Computed values

ordered Hf0.5Zr0.5O2 (space group Pc), biaxial ε∥ = -0.5%, (001) plane by PET-OMat-S+D3(BJ) (machine-learned potential) → V/N 11.1 Å³ per atom
Pt2P3N (space group P21) by r2SCAN meta-GGA → V/N 14.2 Å³ per atom
zinc-blende ZnSe (space group F-43m), uniaxial strain ∥ [110]: +0.75% by LDA+U → V/N 21.3 Å³ per atom [observed: unstrained ZnSe (F-43m): volume = 22.76 Å³/atom (diffraction)]
W2IrRh (space group P4/mmm) by r2SCAN meta-GGA → V/N 14.8 Å³ per atom
TiSnS4 (space group P3m1), biaxial ε∥ = -1%, (0001) plane by r2SCAN+D3(BJ) → V/N 21.0 Å³ per atom
TaIrRhZn (space group I-4m2), uniaxial strain ∥ [001]: -0.75% by GGA-PBEsol → V/N 14.5 Å³ per atom
Al2ZrN2 (space group C2/m) by rVV10 → V/N 12.0 Å³ per atom
SrCdF4 (space group I41/a) by GGA-PBEsol → V/N 14.6 Å³ per atom